{"formula": "In3Sr3N", "sg": "Cmcm, no. 63", "xc": "r²SCAN+rVV10", "ρ_calc [g cm⁻³]": 5.46, "formation energy with respect to competing phases [meV per atom]": 35, "E_coh [eV atom⁻¹]": 3.29, "N(EF) [per eV per atom]": 0.29}
{"formula": "ZnIn2S4", "sg": "P3m1", "xc": "r²SCAN+rVV10 with independent particles and HSE06's gap, where absorption reaches 1 per μm", "remark": "0.58 eV above the gap", "absorption onset (α = 1 μm⁻¹) [eV]": 1.65}
{"formula": "NaYPd2Bi2", "sg": "P63/mmc", "xc": "PBEsol", "net magnetization [Bohr magnetons per atom]": 0.00}
{"formula": "CaSr6H12Br2", "sg": "P-6, no. 174", "xc": "r2SCAN", "hydrostatic charge constant (dh) [pC/N]": 0.0, "highest piezoelectric charge constant in shear [pC/N]": 5.1, "largest squared coupling factor of the thickness-shear mode [%]": 0.8}
{"formula": "MoBi2O6", "sg": "Fmm2, no. 42", "xc": "HSE06", "high-frequency relative permittivity": 5.05, "min ω_opt(Γ) [cm-1]": 48, "ω_max(Γ) with LO–TO splitting [cm-1]": 912}
{"formula": "InBiTeSe2", "sg": "R3m, no. 160", "xc": "r2SCAN", "ρ_calc [g cm⁻³]": 6.61, "formation energy with respect to competing phases [meV per atom]": 71, "E_coh [eV atom⁻¹]": 2.85}
{"formula": "Rh2Ca3H9", "sg": "P-3m1, no. 164", "xc": "phonons alone in r²SCAN, at 300 K", "electron mean free path λ at 300 K (r2SCAN) [nm]": 3.8}
{"formula": "Ge2Cl", "sg": "P-3m1", "xc": "r²SCAN+D4", "electron density-of-states effective mass [m_0]": 0.43, "minimum energy separation to the next conduction band for states near the CBM [eV]": 0.21, "smallest principal value of the conduction-band effective mass tensor [m_0]": 0.08, "energy separation to the next conduction band at the CBM [eV]": 0.21, "density of states effective mass of holes mdh [m_0]": 1.25, "minimum splitting between the top two valence bands near the VBM [eV]": 0.00}
{"formula": "Nb3Ba4KS12", "sg": "P-1, no. 2", "xc": "r²SCAN+rVV10", "volume per atom [Å³ per atom]": 28.6}
{"formula": "AuSe6Cl2", "sg": "P-1, no. 2", "xc": "rev-vdW-DF2", "volume per atom [Å³ per atom]": 25.2}
{"formula": "LuOCl (lutetium oxychloride)", "sg": "R-3m, no. 166", "expt.": "formation enthalpy = -981 kJ/mol (powder, 298 K, oxide melt drop solution calorimetry)", "xc": "r2SCAN", "heat of formation [eV atom⁻¹]": -3.39}
{"formula": "AlZnSbTe", "sg": "R3m, no. 160", "xc": "r2SCAN", "net magnetization [Bohr magnetons per atom]": 0.00}
{"formula": "PtNa2H4", "sg": "I4/mmm, no. 139", "xc": "r2SCAN", "ρ_calc [g cm⁻³]": 5.18, "E_coh [eV atom⁻¹]": 2.82, "N(EF) [per eV per atom]": 0.103}
{"formula": "PbZnTe2", "sg": "R3m", "xc": "r²SCAN+rVV10", "heat of formation [eV atom⁻¹]": -0.42}
{"formula": "LiAlF4", "sg": "P21/c", "xc": "r²SCAN+rVV10", "heat of formation [eV atom⁻¹]": -3.68}
{"formula": "InCsCl3", "sg": "Fm-3m, no. 225", "expt.": "InCsCl3 (charge-ordered distorted double perovskite, I4/m): optical gap = 2.9 eV (300 K, optical absorbance in diamond anvil cell)", "xc": "HSE06", "theoretical band gap [eV]": 1.97}
{"formula": "CuBe2AlB2", "sg": "P-4m2", "xc": "r2SCAN", "r2SCAN resistivity of a square wire of width 8 nm at 300 K [uOhm cm]": 17.6}
{"formula": "Rh3LuH4", "sg": "Pm-3m, no. 221", "xc": "r2SCAN", "ρ_calc [g cm⁻³]": 11.40, "E_coh [eV atom⁻¹]": 4.09, "N(EF) [per eV per atom]": 0.34}
{"formula": "ThTaN3", "sg": "Pnma", "xc": "r²SCAN+rVV10", "electron density-of-states effective mass [m_0]": 0.39, "smallest principal value of the conduction-band effective mass tensor [m_0]": 0.23, "heaviest principal electron mass [m_0]": 0.66, "energy separation to the next conduction band at the CBM [eV]": 0.17, "density of states effective mass of holes mdh [m_0]": 0.61, "lowest hole effective mass in any crystal direction [m_0]": 0.28}
{"formula": "orthorhombic antiperovskite Ba3SiO", "xc": "HSE06", "heat of formation [eV atom⁻¹]": -1.27}
{"formula": "Lu2Si2O7 (lutetium pyrosilicate)", "sg": "Fd-3m, no. 227", "xc": "r2SCAN", "high-frequency relative permittivity": 3.82, "min ω_opt(Γ) [cm-1]": 43, "ω_max(Γ) with LO–TO splitting [cm-1]": 811, "mean infrared-active phonon frequency [cm-1]": 190}
{"formula": "SeOCl2", "sg": "Pnma", "xc": "r²SCAN+D4", "volume per atom [Å³ per atom]": 23.9}
{"formula": "PbTiO3", "sg": "Amm2", "xc": "r2SCAN", "electron effective mass [m_0]": 1.06}
{"formula": "LiAlH4 (lithium aluminum hydride)", "sg": "P21/c, no. 14", "xc": "r2SCAN", "dominant Raman peak position (1500–3000 cm⁻¹ window) [cm-1]": 1668, "differential Raman cross-section per unit volume of the most intense peak between 1500 and 3000 cm⁻¹ [10⁻⁹ per cm and steradian]": 579.3, "combined scattering efficiency of all Raman peaks from 1500 to 3000 cm⁻¹ (longitudinal optical phonons omitted) [10⁻⁹ per cm and steradian]": 602.3, "peak area of the strongest Raman mode in the 1500–3000 cm⁻¹ region normalized to the area of the entire spectrum [%]": 66}
{"formula": "Cu2KSe2", "sg": "I4/mmm, no. 139", "xc": "r2SCAN", "ρ_calc [g cm⁻³]": 5.02, "formation energy with respect to competing phases [meV per atom]": -23, "E_coh [eV atom⁻¹]": 3.39, "N(EF) [per eV per atom]": 0.52}
{"formula": "BiBa2", "sg": "I4/mmm, no. 139", "xc": "r²SCAN with spin-orbit coupling", "r2SCAN+SOC band gap [eV]": 0.00, "topologically nontrivial band gap (r2SCAN) [eV]": 0.00}
{"formula": "MgLi2Ge3", "sg": "P2/m, no. 10", "xc": "r2SCAN", "ρ_calc [g cm⁻³]": 4.22, "formation energy with respect to competing phases [meV per atom]": 118, "E_coh [eV atom⁻¹]": 2.92, "N(EF) [per eV per atom]": 0.26}
{"formula": "Ta2O3Cl4", "sg": "Pnma", "xc": "r2SCAN", "net magnetization [Bohr magnetons per atom]": 0.00}
{"formula": "BaKSb", "sg": "P63/mmc, no. 194", "xc": "r²SCAN+rVV10", "ρ_calc [g cm⁻³]": 4.32, "formation energy with respect to competing phases [meV per atom]": -62, "E_coh [eV atom⁻¹]": 3.01}
{"formula": "RuTc2Si2", "sg": "I4mm, no. 107", "xc": "r2SCAN", "heat of formation [eV atom⁻¹]": -0.41}
{"formula": "CaAgCd", "sg": "Pnma", "case": "wavelength: 350, thickness: 10", "xc": "PBEsol, for the best-conducting or the mean polarisation", "first plasmon energy Ep (best-conducting or mean polarisation) [eV]": 8.00}
{"formula": "IrSr3N3", "sg": "P63/m, no. 176", "xc": "r2SCAN", "volume per atom [Å³ per atom]": 19.4}